Calculated properties

CdPbO3 (R-3) / HSE / formation energy from the elements -0.91 eV per atom
α-FeMoO4 (C2/m) / HSE / formation energy from the elements -1.86 eV per atom [lab value: formation enthalpy = -1060 kJ/mol (298 K, Kubaschewski's thermochemical tables)]
AlZrTaO6 (P4_2nm) / LDA (remark: doubtful: it includes the strain energy of another functional's geometry) / formation energy from the elements -3.52 eV per atom
NaLi3O4 (Cm) / PBEsol+D3 / formation energy from the elements -1.33 eV per atom